Computed values

* tetragonal magnesium germanide (P4/nmm): HSE theoretical energy gap 0.0 eV [experiment: Mg2Ge (cubic, Fm-3m): band gap = 0.55 eV]
* trigonal InSbSSe2 (P3m1), +3% shear strain between [11-20] and [1-100]: rVV10 theoretical energy gap 0.3 eV
* orthorhombic ordered Ga0.5Al0.5As (Pmm2), on the lattice of GaAlP2: DFT-LDA theoretical energy gap 1.0 eV
* rhombohedral CuAg (R-3m), on the lattice of PtCu: r2SCAN+SOC theoretical energy gap 0.0 eV
* orthorhombic InWO4 (Cmmm), +2% biaxial strain in the (001) plane: r²SCAN theoretical energy gap 0.0 eV
* orthorhombic indium antimonate (Cmcm): HSE (remark: doubtful: two programs disagree under PBEsol) theoretical energy gap 2.6 eV
* trigonal CdCaO2 (P3_121), on the lattice of SrCdO2: r²SCAN theoretical energy gap 1.8 eV [experiment: unstrained Cd0.5Ca0.5O (alloy, Fm-3m): optical gap = 2.83 eV]
* tetragonal Ga2CuCo (I-4m2): HSE12s theoretical energy gap 0.0 eV
* hexagonal Pd3W (P6_3/mmc), on the lattice of WRh3: HSE theoretical energy gap 0.0 eV
* cubic AuNb3 (Pm-3n), -1.5% biaxial strain in the (111) plane: r2SCAN+SOC theoretical energy gap 0.0 eV [experiment: unstrained AuNb3 (Pm-3n): band gap = 0 eV (a metal, no gap)]
* SnS2 (Fd-3m), -3.6% uniaxial strain along [001], other dimensions held: HSE theoretical energy gap 1.9 eV [experiment: SnS2 (P-3m1): band gap = 2.21 eV (single crystal, grown by chemical vapor transport)]
* tetragonal GaCu2AgS4 (I-42m): BEEF-vdW theoretical energy gap 0.0 eV
* monoclinic Al3GaP2Bi2 (C2): B3LYP theoretical energy gap 1.8 eV
* tetragonal ordered Sc0.75Al0.25N (I4/mmm), at 10 GPa: TASK (remark: doubtful: the run may have ended in a false, metastable or unconverged electronic or spin state) theoretical energy gap 1.1 eV
* rhombohedral magnesium iodide (R-3m): DSH theoretical energy gap 5.3 eV
* monoclinic PtPdLu2P2 (Cm): HSE12s theoretical energy gap 0.0 eV